Computed values

Ba$_{6}$BiB$_{3}$S$_{12}$ (P2$_{1}$/c) by revPBE (remark: it relaxed far from the starting structure) -> ΔE$_{f}$ -1.38 eV/atom
GdC2 (I4/mmm) by revPBE+D3 -> ΔE$_{f}$ -0.22 eV/atom; vs expt.: formation enthalpy = -25 kcal/mol (298 K)
Ta5Ge3 (I4/mcm) by r2SCAN meta-GGA -> lattice parameter along the a axis 6.627 angstrom, c-axis lattice parameter 12.023 angstrom; vs expt.: a = 6.6, c = 12.01 Å (α, tetragonal)
C15 HfV$_{2}$ by r²SCAN+rVV10 -> mean atomic volume 16.6 Å³ per atom; vs expt.: volume = 16.80 Å³/atom (diffraction)
K$_{2}$EuSiSe$_{5}$ (P2$_{1}$/c) by vdW-DF3-opt2 -> lattice parameter along the a axis 11.622 angstrom, lattice parameter b 9.750 angstrom, c-axis lattice parameter 8.760 angstrom, unit-cell angle β 90.52 degrees
CsHoZnTe3 (Cmcm) by r²SCAN0 (remark: 4f levels left out) -> calculated lowest direct bandgap 3.04 eV; vs expt.: band gap = 2.12 eV (approximate value)
cubic Hf$_{3}$N$_{4}$ by vdW-DF2 -> shear modulus of a randomly oriented polycrystal 45.3 GPa, Young's modulus (isotropic average) 122 GPa, isotropic Poisson ratio ν 0.343, elastic modulus C$_{11}$ 224 GPa, elastic modulus C$_{12}$ 82.0 GPa, elastic modulus C$_{13}$ 82.0 GPa
pyrochlore Y$_{2}$Ti$_{2}$O$_{7}$ by B3LYP -> elastic modulus C$_{33}$ 357 GPa, elastic modulus C$_{44}$ 100 GPa, elastic modulus C$_{66}$ 100 GPa; vs expt.: C44 = 97.2 GPa (at room temperature, by resonant ultrasound spectroscopy, on a single crystal)